compound; space group; case; functional; remark; result; experimental value
tetragonal K3OBr; P4/mbm; (101) facet, film thickness 10.6 Å; SCAN+rVV10; doubtful: it includes the strain energy of another functional's geometry; surface energy σ 0.4 J/m^2; -
trigonal Zr3Ti3SiAs2; P31m; P at the As position (P_As), 1 out of 6; HSE; -; density of states within about 0.4 eV of the Fermi energy 0.341 states/eV per atom; -
tetragonal Ti2WGa2; P4/mbm; -; TPSS; -; density of states within about 0.4 eV of the Fermi energy 0.644 states/eV per atom; -
HfZrIrCo; F-43m; -; GGA-PBEsol; not the ground state; cell volume per atom 16 Å³/atom; -
tetragonal VPd3Cu2; P4/mmm; (101) facet, film thickness 13.2 Å; r²SCAN; -; "average nearest-neighbor distance 2.565 Å; film thickness t from the outermost nuclear positions 12.35 Å; shortest interatomic contact 2.441 Å"; -
In2Al4P5As; P3m1; neutral As-on-P antisite (site 4 of 5), 48-atom cell, from the pure elements; DFT-LDA; doubtful: it includes the strain energy of another functional's geometry; energy of formation 0.1 eV; -
monoclinic RbInP; C2/m; (010) facet, film thickness 6.2 Å; GGA-PBEsol; -; valence band maximum below the vacuum level 2.9 eV; -
fergusonite YNbO4; C2/c; Co substituting for Nb, 1 in 4; BEEF-vdW; -; "computed widest gap in the density of states around EF 1.548 eV; computed E_gap (HOMO-LUMO) 0.511 eV"; undoped YNbO4 (C2/c): band gap = 4.1 eV (powder, absorption edge and luminescence excitation)
tetragonal RuCo2NiAl4; P4/mmm; neutral Al monovacancy (V_Al), calculated in a cell of 32 atoms; DFT-LDA; doubtful: the average over energy may be far from the value at the Fermi level itself, and can even change the other way; density of states within about 0.4 eV of the Fermi energy 0.583 states/eV per atom; -
L12 TaCo3; Pm-3m; (311) facet, film thickness 6.5 Å; GGA-PBEsol; -; surface energy σ 3.4 J/m^2; -
B2NP; R3m; -; OFR2; doubtful: it includes the strain energy of another functional's geometry; heat of formation -0.4 eV/atom; -
orthorhombic Co6Hf2ZrSi6; Fmmm; Ga at the Si position (Ga_Si) (site 2 of 2), 1 out of 18; HSE; -; density of states within about 0.4 eV of the Fermi energy 0.292 states/eV per atom; -